DFT results

With PET-OMAD-S+D3(BJ) (machine-learned potential), we obtain for ZnGeN2 (space group R3m) a V/N of 11.3 Å^3/atom. As measured, ZnGeN2 (Pna21) has a volume of 11.40 Å³/atom (diffraction).
With rev-vdW-DF2, we obtain for Cu1 Ga1 O2 (space group #36) (+3% (010) biaxial strain) an electronic density of states near the Fermi level (within about 0.2 eV) of 0.259 states/eV per atom, an energy difference ΔE with respect to the unstrained lattice of 5.137 meV per atom and a half-trace of the in-plane stress tensor (compression negative) of 1.946 GPa.
Calculations on HfW2Si6 (space group C222) with DFT-PBEsol yield a V/N of 14.1 Å^3/atom.
Calculations on Nb1 Re1 S2 Se2 (space group #8) with rev-vdW-DF2 yield a m_h* (harmonic average over directions) of 0.840 m0.
With PET-OMat-S (machine-learned potential), we obtain for SrTaTe3 (space group P63/mmc) a frequency of the lowest Γ-point optical mode (negative values denote imaginary frequencies) of -48.33 cm⁻¹.
With optB88-vdW, we obtain for Al1 Ga2 N3 (space group #146) a calculated E_gap of 2.45 eV. Measurements on Al1 Ga2 N3 (alloy, P63mc) find a band gap of 4.09 eV (film, photoluminescence peak).
Calculations on Ga1 O6 Sr2 Ta1 (space group #124) with SevenNet-l3i5 (machine-learned potential) yield an E_f of -2.74 eV/atom.
With DFT-PBEsol, we obtain for Lu1 Nb1 O4 (space group #115) a V/N of 11.1 Å^3/atom.
With optB88-vdW, we obtain for Al1 I1 O1 (space group #59) a V/N of 20.0 Å^3/atom.
With DFT (LDA), we obtain for Br2 H1 K1 Mg1 (space group #47) an electron band mass of 0.79 m0.
With rev-vdW-DF2, we obtain for Re1 S2 Te2 W1 (space group #156) an electronic density of states near the Fermi level (within about 0.2 eV) of 0.518 states/eV per atom.
With PBE+D3, we obtain for alpha-SnO (+2.4% (001) biaxial strain) a frequency of the lowest Γ-point optical mode (negative values denote imaginary frequencies) of 101.0 cm⁻¹.